Computed values

Within HSE06 hybrid DFT, A15 PtNb3 is found to have a V/N of 17.1 Å³ per atom. In experiments on it, the volume is 17.16 Å³/atom (diffraction). AlInSc3N5 (space group R3m, no. 160) (+0.75% isotropic strain within the (10-10) plane) was studied in r2SCAN meta-GGA, where its V/N equals 11.2 Å³ per atom. cubic CoO (space group Fm-3m, no. 225) (+0.8% isotropic strain within the (110) plane) was studied in PET-OMat-S (machine-learned potential) (remark: not the ground state), where its V/N equals 10.0 Å³ per atom. When unstrained CoO (Fm-3m) is measured, the volume is 9.68 Å³/atom (diffraction). Within DFT (PBEsol), PbSn3O8 (space group Pm, no. 6) (-2% isotropic strain within the (001) plane) is found to have a V/N of 12.1 Å³ per atom. MnGeO3 (space group R32) was studied in rigid-ion Morse (force field) (remark: not the ground state), where its V/N equals 10.4 Å³ per atom. Measurements on MnGeO3 (Pbca) find a volume of 12.07 Å³/atom (diffraction). InRu4Sc5 (space group P4/mmm, no. 123) was studied in DFT (PBEsol), where its V/N equals 17.1 Å³ per atom. Within DFT (PBEsol), CdMg2S2Te (space group P3m1, no. 156) is found to have a V/N of 20.7 Å³ per atom. Mo2SSe3 (space group Cm) was studied in r2SCAN+rVV10, where its V/N equals 20.9 Å³ per atom. Within r2SCAN meta-GGA, Cu3Li (space group Pm-3m) is found to have a V/N of 11.6 Å³ per atom. Within DFT (PBEsol), MoTiCN (space group R3m, no. 160) (at p = 9 GPa) is found to have a V/N of 9.5 Å³ per atom. Within r2SCAN meta-GGA, CoPt3 (space group P4/nmm) (remark: doubtful) is found to have a V/N of 14.3 Å³ per atom. When CoPt3 (Pm-3m) is measured, the volume is 14.06 Å³/atom (diffraction). Ru3Mo (space group Pmm2, no. 25) (under uniaxial strain of -1% in the [010] direction) was studied in DFT (PBEsol), where its V/N equals 13.7 Å³ per atom. Within BLYP, Rh2MnMg (space group Fm-3m, no. 225) (remark: not the ground state) is found to have a V/N of 15.2 Å³ per atom. Ni6PdIr2Fe3 (space group Pmm2, no. 25) was studied in HSE12s (remark: doubtful: the cell isn't fully relaxed), where its V/N equals 13.1 Å³ per atom. AlCu8 (space group C2/m, no. 12) was studied in DFT (PBEsol), where its V/N equals 11.7 Å³ per atom. Within MACE-MPA-0 (machine-learned potential), Co4Cu3 (space group I4/mmm) is found to have a V/N of 11.4 Å³ per atom.